DFT results

| Formula | Symmetry | System | Theory | Remark | Result | expt. |
|---|---|---|---|---|---|---|
| 1T-SnSe2 | P-3m1 | -1% biaxial strain in the (0001) plane | MACE-MPA-0+D3(BJ) (machine-learned potential) | - | cell volume per atom 25.4 Å3/atom | unstrained SnSe2 (P-3m1): volume 25.64 Å³/atom (diffraction) |
| Cu3Au-type TaIr3 | - | - | r2SCAN | - | electronic density of states near the Fermi level (within about 0.2 eV) 0.315 states/eV per atom; mean Fermi speed 6.536 10⁵ m/s; modulus of rigidity (Hill average) 224.1 GPa; E_VRH 554.5 GPa; elastic stiffness coefficient c11 576.3 GPa; elastic stiffness coefficient c12 239.3 GPa | - |
| NaLa2FeO6 | No. 148 | +2% biaxial (11-20) strain at constant perpendicular cell length | PBEsol | doubtful | hole eff. mass (directional harmonic avg.) 3.959 m_0 | - |
| PbAl | R-3m | - | PBEsol | - | cell volume per atom 24.5 Å3/atom | - |
| PbSe | - | sheet | optB88-vdW | without LO-TO splitting | highest phonon wavenumber at q = 0 (without LO–TO splitting) 187 cm-1 | - |
| Sr2HfTiO6 | No. 38 | -3% uniaxial strain parallel to [010] | MACE-MPA-0 (machine-learned potential) | - | cell volume per atom 13.2 Å3/atom | - |
| MgCdTe2 | P-4m2 | - | SevenNet-l3i5 (machine-learned potential) | - | lowest optical-branch frequency at the BZ center (negative for an imaginary mode) 36.69 cm-1 | - |
| Ca2ZnO3 | Immm | - | rigid-ion Morse (force field) | - | lowest optical-branch frequency at the BZ center (negative for an imaginary mode) -146.5 cm-1 | - |
| ordered Ge0.75Si0.25 | No. 12 | - | r2SCAN | - | cell volume per atom 22.1 Å3/atom | - |
| YSc2InN4 | I4/mmm | +2.25% shear strain between [110] and [001] | PET-MAD-S 1.6+D3(BJ) (machine-learned potential) | - | lowest optical-branch frequency at the BZ center (negative for an imaginary mode) 163.7 cm-1 | - |
| Ga3P2As | P3m1 | - | LDA | - | lowest optical-branch frequency at the BZ center (negative for an imaginary mode) 62.35 cm-1 | - |
| Ge | No. 139 | - | PBEsol | - | electronic density of states near the Fermi level (within about 0.2 eV) 0.443 states/eV per atom; mean Fermi speed 16.36 10⁵ m/s | - |